| Formula | Space group | Case | observed | Functional | Remark | Result |
|---|---|---|---|---|---|---|
| trigonal Sn4S2Se5Te | P3m1, No. 156 | - | - | r2SCAN meta-GGA | doubtful: it includes the strain energy of another functional's geometry | energy of formation -0.4 eV per atom |
| tetragonal TaSi | I4_1md, No. 109 | lattice parameters set to TaAs values | - | HSE06 hybrid DFT | - | density of states within about 0.2 eV of the Fermi level 0.668 states/eV per atom; mean Fermi velocity 2.835 10⁵ m/s |
| monoclinic Ga5P2As3 | C2, No. 5 | - | - | SevenNet-0 (machine-learned potential) | without LO-TO splitting | top optical phonon 326 cm⁻¹ |
| monoclinic Ga2CdBa2O6 | C2/m, No. 12 | - | - | r2SCAN+D3(BJ)-ATM | without LO-TO splitting | top optical phonon 748 cm⁻¹ |
| tetragonal ZnCdMg2Te4 | P-42m, No. 111 | - | - | SevenNet-0 (machine-learned potential) | - | bulk modulus 36 GPa |
| Ra2YBiO6 | C2/m | - | - | PET-MAD-S 1.6 (machine-learned potential) | without LO-TO splitting | top optical phonon 634 cm⁻¹ |
| rhombohedral Sn4Cu2Bi | R-3m, No. 166 | - | - | DFT (PBEsol) | - | shear modulus (Hill average) 16.51 GPa; Young's modulus (Hill average) 45.81 GPa; elastic constant C11 85.66 GPa; elastic constant C12 52.29 GPa; elastic constant C13 61.68 GPa; elastic constant C33 90.74 GPa |
| cubic Ga2Ir | Fm-3m, No. 225 | - | Ga2Ir (Cmcm): volume = 15.32 Å³/atom (diffraction) | DFT (PBEsol) | - | volume 17 Å³ per atom |
| MgAg2SnSe4 | P-42m | -3% uniaxial strain along [001] | - | DFT (PBEsol) | - | density of states within about 0.2 eV of the Fermi level 0.089 states/eV per atom; energy relative to the unstrained cell 1.727 meV/atom; uniaxial stress, positive in tension -0.661 GPa |
| chalcopyrite CuGaS2 | I-42d | -2% uniaxial strain along [110] | - | DFT-LDA | - | energy relative to the unstrained cell 2.568 meV/atom; uniaxial stress, positive in tension -2.268 GPa |
| tetragonal GaNa3I4 | I4/mmm, No. 139 | - | - | DFT-LDA | - | mean electron mass 0.25 electron masses |
| tetragonal ScLaP | I4/mmm, No. 139 | - | - | DFT (PBEsol) | - | energy of formation -1.1 eV per atom |
| tetragonal InCs2Cl5 | I4mm, No. 107 | - | - | r2SCAN meta-GGA | - | volume 37 Å³ per atom |
| monoclinic Cu2Te2S | C2/m, No. 12 | biaxially strained by +1.5% in the (001) plane | - | r2SCAN meta-GGA | without LO-TO splitting | top optical phonon 267 cm⁻¹ |
| hexagonal Zn2Ag3La | P6/mmm, No. 191 | lattice parameters set to LaPt3Zn2 values | - | vdW-DF-cx | - | density of states within about 0.2 eV of the Fermi level 0.517 states/eV per atom |
| orthorhombic AlZr5 | Cmmm, No. 65 | lattice parameters set to Zr5In values | - | r2SCAN meta-GGA | without LO-TO splitting | top optical phonon 234 cm⁻¹ |
| tetragonal IrBa2O4 | I4/mmm, No. 139 | biaxially strained by +0.5% in the (110) plane | IrBa2O4 (I4/mmm): band gap = 0.11 eV (film, 295 K, optical absorption edge) | HSE12+SOC | - | calculated band gap 0.0 eV |
| trigonal ZrAl2BaO6 | P-3m1, No. 164 | - | - | DFT (PBEsol) | - | bulk modulus 148 GPa |
| monoclinic Sn4Sr2TeS5 | C2, No. 5 | - | - | DFT (PBEsol) | doubtful: the cells may differ in a second way, such as a distortion that only some of them made, so their differences needn't come from the stated change | mean electronic relative permittivity 17.21 |
| trigonal ZnMgSe2 | P3m1, No. 156 | - | - | r2SCAN meta-GGA | - | volume 24 Å³ per atom |
| orthorhombic InZr3B4 | Pmmm, No. 47 | - | - | DFT-LDA | - | energy of formation -0.8 eV per atom |
| bcc tantalum | - | - | band gap = 0 eV (a metal, no gap) | MS-PBEl | - | calculated band gap 0.0 eV |
| Mg2HfZrN4 | P2/m | - | - | DFT (PBEsol) | - | elastic Debye temperature 649.0 K |
| trigonal Hg3MgSe3Te | P3m1, No. 156 | - | - | AM05 | - | bulk modulus 47 GPa |